r²SCAN+rVV10 predicts that a (110) slab of FeIrRuSi in F-43m (4.2 Å film) (remark: doubtful: it includes the strain energy of another functional's geometry) has a surface energy of 2.47 J/m².

GGA-PBEsol gives Al8Ir4V3 in Pm-3m an electronic density of states near the Fermi level (within about 0.4 eV) of 0.614 states/eV per atom, a spin polarization ratio near the Fermi energy of 56.97 % and a maximum atom-resolved spin moment of 1.762 μB.

r²SCAN+SOC predicts that a (101) slab of MoNTa in P4/nmm (5.7 Å film) (remark: doubtful: it includes the strain energy of another functional's geometry) has a surface energy of 3.46 J/m².

r²SCAN predicts that a neutral V(Sb) center (site 3 of 3) in CdI4S8Sb6 in P-1 (38-atom cell, from the pure elements) (remark: doubtful: it includes the strain energy of another functional's geometry) has a formation energy E_f of 3.35 eV.

GGA-PBEsol gives Br2Cs2I4Nb in C2/m a cell volume per atom of 38.6 Å3/atom.

r²SCAN+SOC predicts that a N(C) center (site 3 of 7) in C7Hf4Nb2Ti in Imm2 (1 in 14) has an electronic density of states near the Fermi level (within about 0.4 eV) of 0.236 states/eV per atom.

PET-OMat-S (machine-learned potential) predicts that FePdSb4 in P21/c has a bulk modulus of 76 GPa.

r²SCAN+SOC gives a neutral V(Mo) center (3-fold site) in Al2C4Mo3Ta3 in P-3m1 (48-atom cell) an electronic density of states near the Fermi level (within about 0.4 eV) of 0.391 states/eV per atom.

r²SCANh gives HgNb2S8Tl5 in I-4m2 (far pair) a calculated largest E_g near the Fermi energy of 1.562 eV and a calculated energy gap between occupied and unoccupied states of 1.562 eV.

r²SCAN gives K3YCl6 in R-3 a ΔE_f of -2.44 eV per atom.

GGA-PBEsol predicts that the (010) surface of Mg4La2PtPd in Amm2 (10.7 Å film) has an electronic density of states near the Fermi level (within about 0.2 eV) of 0.740 states/eV per atom.

HSE gives Ag2BaMgO8V2 in P-3 a ΔE_f of -2.22 eV per atom.

HSE gives the (11-20) surface of PbHfO3 in R-3 (5.6 Å film) a calculated band gap of 4.01 eV. As measured, bulk PbHfO3 (perovskite, Pbam) has a band gap of 3.4 eV (optical measurement).

r²SCAN gives Fe4Mn in P-1 a net magnetization of 1.99 μ_B/atom.

RS-DDH predicts that a neutral Li(i) center in BGaIn2P4 in Pm (32-atom cell) has a maximum atom-resolved spin moment of 0.215 μB.

PBEsol+U gives AuCl6CsCuRb in I-4m2 a calculated band gap of 1.08 eV.

HSE gives the (001) surface of NiAl12 in Im-3 (7.5 Å film) a calculated band gap of 0.00 eV.

r²SCAN+rVV10 predicts that a (10-10) slab of LaPbPd in P-62m (13.4 Å film) has an electronic density of states near the Fermi level (within about 0.2 eV) of 0.506 states/eV per atom.

GAM predicts that a neutral Vac(Cr) center (site 2 of 3) in AlCr7Ta3V in P3m1 (36-atom cell, from the pure elements) (remark: doubtful: it includes the strain energy of another functional's geometry) has a formation energy E_f of 3.55 eV.

MACE-MPA-0 (machine-learned potential) predicts that the (110) surface of CaMg2Ir in Cmcm (11.7 Å film) has a surface energy of 0.91 J/m².

SevenNet-0 (machine-learned potential) predicts that a neutral V(Ti) center in Ga2MgTi in P4/mmm (32-atom cell, from the pure elements) (remark: doubtful: it relaxed to a cell whose proportions differ from the given one's by over 8%) has a formation energy E_f of 1.42 eV.

HSE predicts that the (100) surface of Zr2ZnIn in I4/mmm (10.8 Å film) (remark: doubtful: it includes the strain energy of another functional's geometry) has a surface energy of 1.55 J/m².

HSE predicts that a neutral Ni vacancy in TaNiSi in P-62m (27-atom cell) has an electronic density of states near the Fermi level (within about 0.4 eV) of 0.383 states/eV per atom.

WC gives a Pb(Bi) center (site 2 of 2) in BaBiO3 in P-1 (1 in 6) (remark: doubtful: it includes the strain energy of another functional's geometry) an energy of substitution of 0.50 eV.